ZnMoO4 [I-4] | DD-r²SCANH with spin-orbit coupling | computed band gap 8.64 eV [measured: ZnMoO4 (P2/c): band gap 3.17 eV (powder, diffuse reflectance)]
aluminum monotelluride (AlTe) [P-3m1], Vac_Al⁰, Al-rich | r²SCAN+rVV10 | formation energy 1.04 eV